yttrium oxyselenide [P-3m1, trigonal]; PBEsol; low-frequency dielectric constant 14
lanthanum scandate [P3m1, trigonal]; PBEsol; low-frequency dielectric constant 24 [experiment: LaScO3 (Pnma): static permittivity 30 (298 K)]
Ti2Si3C5 [R3m], on the lattice of Zr2Si3C5; PBE (remark: doubtful); low-frequency dielectric constant 20
α-gallium oxide; PBEsol; low-frequency dielectric constant 15 [experiment: Ga2O3 (alpha, corundum, R-3c): static permittivity 18.01 (film, along c, 300 K, infrared ellipsometry with LST relation)]
AlN [F-43m], +1% biaxial strain in the (111) plane; PW91; low-frequency dielectric constant 9 [experiment: AlN (F-43m): static permittivity 8.07 (film, from the ellipsometric dielectric function)]
Zn3SeTe2 [I-4m2, tetragonal]; PBEsol (remark: doubtful); low-frequency dielectric constant 11
K2NaAlF6 [Fm-3m], -0.75% biaxial strain in the (111) plane; PBEsol; low-frequency dielectric constant 7
anatase hafnium oxide, +1.2% shear strain between [110] and [001]; PBEsol; low-frequency dielectric constant 13 [experiment: HfO2 (phase not stated): static permittivity 25 (gate dielectric)]
LiC [Immm, orthorhombic], -0.75% biaxial strain in the (100) plane; PBE; low-frequency dielectric constant 6
LiNiO6Br [P312, trigonal], on the lattice of LiNiO6I; PBE (remark: doubtful); low-frequency dielectric constant 30
Ga6P5As [P3m1, trigonal], +4.5% shear strain between [0001] and [1-100]; PBEsol (remark: doubtful); low-frequency dielectric constant 13
Na3PS2Se2 [Fmm2, orthorhombic]; PBE; low-frequency dielectric constant 12
MgTa2O6 [P42/mnm]; PBEsol; low-frequency dielectric constant 30 [experiment: static permittivity 28 (powder, microwave dielectric measurement)]
SnSiO4 [Cmmm, orthorhombic]; PBE; low-frequency dielectric constant 14
rock-salt lithium chloride, +1.6% uniaxial strain along [001], other dimensions held; PBEsol; low-frequency dielectric constant 12 [experiment: unstrained LiCl (Fm-3m): static permittivity 12 (table mostly at 300 K)]
Na5Cl4Br [R-3m, rhombohedral], -1.5% biaxial strain in the (0001) plane; PBEsol; low-frequency dielectric constant 6